We ran HSE06 on Ca2GaSnN3 (Pnma) and found that its calculated least direct gap is 2.59 eV and its density is 4.97 g/cm³. We ran HSE06 on Rb$_5$Zr$_4$F$_{21}$ (P2$_1$, No. 4) and found that its calculated least direct gap is 8.25 eV. We ran r²SCAN+U on Y$_2$NiSiO$_6$ (Cmc2$_1$, No. 36) and found that its calculated least direct gap is 2.79 eV. When Cd$_2$Sc$_2$O$_5$ (Cmcm, No. 63) is calculated with r2SCAN, the calculated least direct gap is 2.99 eV. We ran HSE06 on Cs$_2$Ba$_2$OTe$_2$ (I4/mmm, No. 139) and found that its calculated least direct gap is 3.37 eV and its calculated band gap with spin-orbit coupling is 3.12 eV. We ran r2SCAN on Li$_2$Ti$_2$VN$_5$ (Cmc2$_1$, No. 36) and found that its calculated least direct gap is 0.31 eV. When Al4SiC4 (P63mc) is measured, the smallest direct gap is 3.2 eV (hexagonal wurtzite-type Al4SiC4, phase modulated spectroscopic ellipsometry). When Al$_4$SiC$_4$ (P6$_3$mc, No. 186) is calculated with HSE06, the calculated least direct gap is 2.23 eV. We ran r2SCAN on CuAl$_3$O$_5$ (P6$_3$/mmc, No. 194) and found that its calculated least direct gap is 3.10 eV. We ran HSE06 on Rb$_3$K$_{11}$(Se$_3$)(PO$_4$)$_4$ (P1, No. 1) and found that its calculated least direct gap is 2.12 eV and its calculated band gap with spin-orbit coupling is 2.11 eV. We ran HSE06 on Al$_2$TeO$_6$ (P$\bar{3}$1m, No. 162) and found that its calculated least direct gap is 3.78 eV and its density is 5.57 g/cm³. When Al$_2$IrO$_5$ (Pnna, No. 52) is calculated with r2SCAN, the calculated least direct gap is 0.34 eV. We ran r²SCAN+U on PbNi2SnO6 (R3) and found that its calculated least direct gap is 0.97 eV. We ran HSE06 on KMgP (P4/nmm, No. 129) and found that its calculated least direct gap is 2.63 eV. When Cd$_2$TeSe (Pna2$_1$, No. 33) is calculated with HSE06, the calculated least direct gap is 1.56 eV. When BaZnSb2Te5 (Cmcm) is calculated with HSEsol, the calculated least direct gap is 0.99 eV, the calculated band gap with spin-orbit coupling is 0.76 eV, the density is 5.28 g/cm³ and the energy above competing phases is 109 meV/atom. In experiments on YFeO3 (Pnma), the band gap is 2.6 eV (n-type) and the band gap is 2.58 eV. When orthorhombic YFeO3 (Pnma) is calculated with HSE06, the calculated least direct gap is 3.63 eV and the calculated band gap with spin-orbit coupling is 3.63 eV. We ran HSE06 on LiReO4 (P63mc) and found that its calculated least direct gap is 5.98 eV. We ran HSE06 on Sr$_4$Ru$_2$WO$_{12}$ (R$\bar{3}$, No. 148) and found that its calculated least direct gap is 2.68 eV. When AlHfVO$_6$ (Pna2$_1$, No. 33) is calculated with r²SCAN+rVV10, the calculated least direct gap is 2.50 eV. When LaNbO$_3$ (P2$_1$, No. 4) is calculated with r²SCAN+rVV10, the calculated least direct gap is 1.57 eV. Experimentally, BaTiO3 (P4mm) has a smallest direct gap of 3.05 eV (298 K, optical absorption), a band gap of 3.2 eV (undoped) and a density of 6.02 g/cm³ (300 K). When tetragonal BaTiO$_3$ is calculated with r²SCANh, the calculated least direct gap is 3.56 eV, the calculated band gap with spin-orbit coupling is 3.08 eV, the density is 6.00 g/cm³ and the energy above competing phases is -38 meV/atom. When NaLi$_5$S$_3$ (Imm2, No. 44) is calculated with HSE06, the calculated least direct gap is 4.61 eV. When YCu$_3$O$_3$ (P2/c, No. 13) is calculated with r2SCAN, the calculated least direct gap is 0.68 eV. We ran r²SCAN+rVV10 on MgGeAs$_2$ (P2$_1$2$_1$2$_1$, No. 19) and found that its calculated least direct gap is 1.24 eV. We ran r²SCAN+rVV10 on YAl$_3$S$_6$ (P$\bar{3}$1m, No. 162) and found that its calculated least direct gap is 2.36 eV. We ran r²SCAN+U on Cu$_4$FeGaRh$_4$O$_{11}$ (P3m1, No. 156) and found that its calculated least direct gap is 0.79 eV. When Sb$_2$B$_9$N$_9$ (P321, No. 150) is calculated with HSE06, the calculated least direct gap is 1.47 eV. When monoclinic scandium aluminum selenide ScAlSe3 (C2/m) is calculated with r²SCAN+rVV10, the calculated least direct gap is 1.83 eV. When MnV$_4$O$_5$ (C2/m, No. 12) is calculated with HSE06, the calculated least direct gap is 2.78 eV, the density is 5.60 g/cm³ and the energy above competing phases is 34 meV/atom. When MnAl$_2$VTeSe$_4$ (Pm, No. 6) is calculated with HSE06, the calculated least direct gap is 0.69 eV. We ran HSE06 on TiGeF$_6$ (R$\bar{3}$, No. 148) and found that its calculated least direct gap is 5.16 eV. We ran HSE06 on CaVO$_2$ (R$\bar{3}$m, No. 166) and found that its calculated least direct gap is 3.33 eV.